First-principles data

1. Fe3PtPdNi7 in Fmmm, No. 69, Fmmm order with 80% unlike pairs: r²SCAN volume 11.7 Å³ per atom
2. EuZnIn in Imm2, No. 44, +1.6% biaxial strain in the (001) plane: SevenNet-0 (machine-learned potential) volume 25.9 Å³ per atom
3. VMoFe2As4 in Pm, No. 6: PET-OMat-S (machine-learned potential) volume 15.1 Å³ per atom
4. BaMgAg2Al in I-4m2, No. 119, -0.5% uniaxial strain along [110]: r²SCAN volume 25.0 Å³ per atom
5. Sc3YN2 in P6_3/mmc, No. 194, +2.4% biaxial strain in the (0001) plane: r²SCAN volume 17.6 Å³ per atom
6. 1T-moly disulfide in P-3m1, No. 164, at 1 GPa: HSE06+D3(BJ) volume 16.1 Å³ per atom; vs measured: MoS2 (R3m) at ambient pressure: volume 17.68 Å³/atom (diffraction)
7. Co3Al2Si in P4/mmm, No. 123, spins alternating (110) planes: GGA-PBEsol volume 11.0 Å³ per atom
8. IrPt4Al5 in P4/mmm, No. 123: GGA-PBEsol volume 14.1 Å³ per atom
9. MoCu4 in I4/m, No. 87: MACE-MPA-0 (machine-learned potential) volume 12.8 Å³ per atom
10. Y3Mn4Ge4 in Immm, No. 71: r²SCAN volume 19.2 Å³ per atom
11. post-perovskite zinc metagermanate: rigid-ion Morse (force field) volume 9.3 Å³ per atom
12. TaNbCr4Mo2 in P-4m2, No. 115: PET-OMat-S (machine-learned potential) volume 14.3 Å³ per atom
13. Cs2ZnCdAs2 in P-4m2: r²SCAN volume 30.5 Å³ per atom
14. Ti2Si5C5Sn2 in R3m, No. 160: GGA-PBEsol volume 14.3 Å³ per atom
15. WPd2NiGe2 in P-4m2, No. 115: GGA-PBEsol volume 14.6 Å³ per atom
16. Pd5Ga in Pmmn, No. 59: GGA-PBEsol volume 14.4 Å³ per atom
17. Ti5AlC2 in P-6m2, No. 187: r²SCAN volume 14.1 Å³ per atom
18. ordered Ba0.5Sr0.5Ni3 in R-3m, No. 166: r²SCAN volume 18.6 Å³ per atom
19. LaCo2B2 in I4/mmm, No. 139: OFR2 volume 13.0 Å³ per atom
20. O1-nickel(IV) oxide, +0.8% uniaxial strain along [1-100]: r²SCAN+D3(BJ) volume 9.8 Å³ per atom
21. Sc3RuCoGa4 in P-6, No. 174, -2.4% biaxial strain in the (0001) plane: SevenNet-l3i5 (machine-learned potential) volume 16.4 Å³ per atom
22. Sc2Cu9Ga in P4/mmm, No. 123: GGA-PBEsol volume 13.2 Å³ per atom
23. V3NbW2Ag2 in Pmm2, No. 25, at 3 GPa: r²SCAN+D3(BJ) volume 15.1 Å³ per atom
24. AuVF6 in R-3, No. 148, +1% uniaxial strain along [0001]: PBEsol+U volume 13.0 Å³ per atom